According to PBE, In2GaY2As (space group Amm2, orthorhombic) (external pressure of 1.5 GPa) has a volume of 22.9 Å³/atom.
According to PBE, Pd3PtGe4 (space group Pm, monoclinic) has an electronic DOS in a window of about ±0.2 eV centered on the Fermi energy of 0.315 states/eV per atom.
At the PET-OMAD-S (machine-learned potential) level, TiTaN2 (space group P-6, hexagonal) shows an arithmetic mean of the Voigt and Reuss shear moduli of 151.5 GPa, a Young's modulus (Voigt–Reuss–Hill average) of 383.1 GPa, a C11 of 439.7 GPa, a C12 of 203.9 GPa, a C13 of 139.7 GPa and a C33 of 594.1 GPa.
At the PBE level, B2 AuLu (space group Pm-3m, cubic) shows a volume of 22.1 Å³/atom. As measured, it has a volume of 21.35 Å³/atom (diffraction).
At the PET-OMat-S (machine-learned potential) level, MnNiC2O6 (space group R-3) shows a frequency of the lowest Γ-point optical mode (negative values denote imaginary frequencies) of 174.1 cm^-1.
According to PBE, FeGe2 (space group Fmmm) (-2% biaxial strain in the (110) plane) (remark: doubtful: the run may have ended in a false, metastable or unconverged electronic or spin state) has an electronic DOS in a window of about ±0.4 eV centered on the Fermi energy of 0.432 states/eV per atom and a highest spin magnetic moment among all atomic sites of 1.255 μB. In experiments on unstrained FeGe2 (tetragonal Al2Cu type, I4/mcm), the ordered moment is 1.2 μB (for Fe).
At the PBEsol level, TiBaO2Te (space group I4mm, tetragonal) (using the PbTiO2Te cell parameters) shows a nearest-neighbor distance averaged over all atoms of 2.298 Å and an average Ba-site bond length (4 nearest neighbors) of 2.509 Å.
According to PET-OMat-S (machine-learned potential), GaInRb2Se4 (space group I-42m, tetragonal) has an E_form of -0.91 eV atom⁻¹.
At the PET-OMAD-S (machine-learned potential) level, In4P3As (space group I-42m, tetragonal) shows a frequency of the lowest Γ-point optical mode (negative values denote imaginary frequencies) of 62.13 cm^-1.
According to rigid-ion Morse (force field), SnTiBa2O6 (space group P4/mmm, tetragonal) (+1% [100] uniaxial strain) has an energy relative to the unstrained structure of 1.009 meV per atom and a σ (uniaxial, tension positive) of 2.387 GPa.
At the r²SCAN level, ZrHfCa2O6 (space group P4/mmm, tetragonal) shows a me* of 0.53 m₀.
At the PBEsol level, VOS (space group Pmn21) (on the lattice of TaOS) shows a nearest-neighbor distance averaged over all atoms of 1.961 Å and an average V-site bond length (6 nearest neighbors) of 2.256 Å.
At the LDA level, PbInTe (space group R-3m, rhombohedral) shows an electronic DOS in a window of about ±0.2 eV centered on the Fermi energy of 0.129 states/eV per atom.
At the PET-OMat-S+D3(BJ) (machine-learned potential) level, beta-Ga2O3 (remark: without LO-TO splitting) shows a highest phonon wavenumber at q = 0 (without LO–TO splitting) of 724 cm^-1. In the lab, it shows a highest zone-centre phonon of 763 cm⁻¹ (β, 298 K, Ag(10), highest Raman-active mode).
At the PBE level, ZnMgO2 (space group R-3m, rhombohedral) (+2.4% axial strain along [0001] at fixed cross-section) shows an ε(0) of 21.1.
At the PET-OMAD-S (machine-learned potential) level, Sn4SSeTe2 (space group C2/m, monoclinic) shows a K0 of 49 GPa.